Compound & Symmetry & observed & Theory & Shear modulus [GPa] & Young's modulus (Y) [GPa] \\
\hline
MgK$_2$GeTe$_4$ & I$\bar{4}$2m & - & r2SCAN & 11 & 28 \\
TiMnTe$_2$ & R$\bar{3}$m & - & r2SCAN & 33 & 82 \\
TiFeBe4 & F-43m & - & r2SCAN & 149 & 328 \\
Ti$_2$CdSe$_4$ & C2/m & - & r2SCAN & 27 & 71 \\
CrNa$_3$O$_4$ & Pnma & - & r2SCAN+U & 16 & 43 \\
ScCoMgCu$_4$Cs$_4$F$_{24}$ & P2/m & - & r2SCAN+U & 21 & 55 \\
InPd & P2$_1$3 & - & PBEsol & 39 & 106 \\
Cd5MnO4(OH)7F2 & P3m1 & - & r2SCAN+rVV10 & 10 & 27 \\
Ru$_2$TiAlSr$_3$KO$_{12}$ & Fd$\bar{3}$m & - & r2SCAN & 113 & 281 \\
germanium disulfide & I$\bar{4}$ & GeS2 (amorphous): shear modulus = 6.06 GPa (glass, listed for glass transition range), Young's modulus = 20 GPa & r2SCAN+rVV10 & 7 & 17 \\
Li5Cr6O12 & C2/c & - & r2SCAN+U & 88 & 217 \\
Mo$_2$Sc$_4$C$_3$O$_3$ & P$\bar{3}$m1 & - & r2SCAN & 137 & 341 \\
CoBa$_2$O$_4$ & P2$_1$/c & - & r2SCAN+U & 31 & 81 \\
CrAlNiLi$_2$O$_5$ & R3m & - & r2SCAN+U & 78 & 198 \\
HfMnAs & Pnma & - & r2SCAN & 76 & 191 \\
B$_4$O$_3$N$_2$ & Fdd2 & - & r2SCAN & 41 & 104 \\
Al$_9$Fe$_2$ & P2$_1$/c & - & r2SCAN & 64 & 159 \\
chromium tantalate & I4$_1$md & CrTaO4 (alloy, P42/mnm): shear modulus = 107 GPa, Young's modulus = 268 GPa & r2SCAN+U & 115 & 296 \\
anti-K2NiF4-type Ca$_4$As$_2$O & - & - & r2SCAN & 46 & 111 \\
Al$_8$Fe$_7$ & C2/m & - & r2SCAN & 75 & 190 \\
BeNi$_3$Si$_4$ & P$\bar{1}$ & - & r2SCAN & 87 & 224 \\
GaCoMn$_2$ & Cmcm & - & r2SCAN & 73 & 181 \\
Ag$_4$K$_2$Te$_3$ & C2/m & - & r2SCAN+rVV10 & 9 & 25 \\
Al$_3$Co$_{22}$Y$_5$ & Cmmm & - & r2SCAN & 55 & 146 \\